Calculations on S5TeZn6 (space group P3m1) with PBE yield a mean atomic volume of 22 A^3/atom.
Calculations on LaLu2O6Y (space group Pm) (+2% axial strain in the [100] direction) with PET-OMAD-S (machine-learned potential) yield a mean atomic volume of 14 A^3/atom.
Calculations on Ni4Mg3Si3 (space group Pm) (on the lattice of Ni4Cd3Si3) with PBEsol yield an average nearest-neighbour interatomic distance of 2.390 angstrom and an avg. NN distance at the Mg site (11 neighbors) of 2.796 angstrom.
With PBEsol, we obtain for LiO2Rh (space group R-3m) (lattice parameters set to LiCoO2 values) a calculated minimum direct band gap of 1.624 eV.
With PET-OMat-S (machine-learned potential), we obtain for SnSi7Ge8 (space group P-4m2) (at 4 GPa) a mean atomic volume of 22 A^3/atom.
Calculations on Cs2Se3Sn (space group C2/m) with PBEsol yield an E_f of -0.9 eV atom⁻¹.
With PBEsol, we obtain for AlCuN2Rb (space group P-4m2) ((001) biaxial strain, ε = +0.5%) a magnetic moment per atom of 0.1 μB/atom.
With PBE, we obtain for AsCu2Ru2Sb (space group P4mm) a mean atomic volume of 16 A^3/atom.
With PBEsol, we obtain for a free-standing 2D crystal of B2NP (+3% in-plane biaxial strain) an average nearest-neighbour interatomic distance of 1.599 angstrom, a z_max − z_min of the atomic positions of 0.000 angstrom, a minimum distance from B to its nearest neighbors of 1.486 angstrom and a longest B–neighbour distance in the first coordination sphere of 1.600 angstrom.
With r2SCAN, we obtain for RuNi (space group P4/mmm) (+3% shear strain between [001] and [100]) a lowest zone-center optical phonon frequency (negative if imaginary) of 175.0 cm^-1.
With PBE, we obtain for Al3GaMg2O8 (space group C2/m) ((100) biaxial strain, ε = -2.4%) a calculated minimum direct band gap of 3.995 eV.
With PBEsol, we obtain for GaInNSb (space group Pm) an electronic density of states near the Fermi level (within about 0.2 eV) of 0.209 states/eV per atom.
Calculations on Cr3Se6Ti (space group R3) with LDA (remark: doubtful: it includes the strain energy of another functional's geometry) yield an E_f of -0.6 eV atom⁻¹.
With PBEsol, we obtain for Cr2N3V (space group P-6m2) an electronic density of states near the Fermi level (within about 0.2 eV) of 0.646 states/eV per atom.
With PET-MAD-S 1.6 (machine-learned potential), we obtain for LaPt2Si2 (space group P4/nmm) (+3.6% shear strain between [001] and [110]) an energy relative to the unstrained structure of 4.584 meV atom⁻¹ and a shear stress component of 2.216 GPa.
Measurements on Mg0.5Zn0.5O (alloy) find a band gap of 4.5 eV (film, metastable solid solution). Calculations on MgO2Zn (space group R3m) (ε_biax = +1.6% in the (0001) plane, all other strains zero) with HSE06@PBE yield a calculated Eg of 3.2 eV.
In the lab, MgSiO3 (enstatite, Pbca) shows a band gap of 8.8 eV (300 K, normal-incidence specular reflectance). With LAK, we obtain for magnesium metasilicate (MgSiO3) (space group Cm) a calculated Eg of 2.5 eV.
With PBE+U, we obtain for FGdO4S (space group Pnma) a calculated band gap on the k-point mesh, which may exceed the true gap (0 if below 0.1 eV) of 5.78 eV.
With r2SCAN, we obtain for La2Sc2GeSi (space group I4mm) (remark: doubtful: it includes the strain energy of another functional's geometry) an E_f of -0.7 eV atom⁻¹.
Calculations on MoPtSi4Ti2 (space group Pm) ((001) biaxial strain, ε = +3%) with r2SCAN yield a length of lattice vector a of 4.967 angstrom, a b of 3.851 angstrom, a lattice constant c of 6.236 angstrom, a calculated density of 7.005 g cm⁻³, an average nearest-neighbour interatomic distance of 2.447 angstrom and a minimum distance from Mo to its nearest neighbors of 2.537 angstrom.
Calculations on GeSn (space group F-43m) (at 4 GPa) with r2SCAN yield a mean atomic volume of 27 A^3/atom.
Calculations on Cr2MoN4Ti (space group P2/m) with MACE-MPA-0 (machine-learned potential) yield a lowest zone-center optical phonon frequency (negative if imaginary) of -126.7 cm^-1.
When InP (F-43m) is measured, the volume is 25.27 Å³/atom (diffraction). With PBEsol, we obtain for indium(III) phosphide (InP) a mean atomic volume of 25 A^3/atom.
Calculations on As5Ga5InP (space group Cm) with MACE-MPA-0+D3(BJ) (machine-learned potential) yield an E_f of -0.3 eV atom⁻¹.
With PBE, we obtain for CaKNbO6W (space group F-43m) (at 2.5 GPa) a mean atomic volume of 13 A^3/atom.
Calculations on INaSiSr2 (space group P4mm) with PBEsol yield an E_f of -0.6 eV atom⁻¹.
In the lab, TlCl (Pm-3m) shows a smallest direct gap of 3.42 eV. With HSE03, we obtain for TlI-type thallous chloride (space group Cmcm) a calculated minimum direct band gap of 3.220 eV.
Experiment gives TiO2 (anatase, I41/amd) a smallest direct gap of 3.5 eV. Calculations on cubic titania (space group Fm-3m) with AM05 yield a calculated minimum direct band gap of 1.801 eV.
Calculations on Mg2TiO4 (space group P4122) (-3% biaxial strain in the (001) plane) with LDA yield an effective mass of electrons of 2.97 m_e.
Calculations on O4SiSn (space group Cmmm) ((010) biaxial strain, ε = +1.5%) with PBEsol yield a total (electronic + ionic) dielectric constant of 14.
Calculations on GeRu4Si3 (space group R3) (ε_biax = +1.5% in the (0001) plane, all other strains zero) with PBEsol yield a calculated minimum direct band gap of 0.279 eV.
Calculations on PbSiO3 (space group Pm-3m) (+1.6% biaxial strain in the (111) plane, other dimensions held) with HSE06@PBE yield a calculated Eg of 2.2 eV.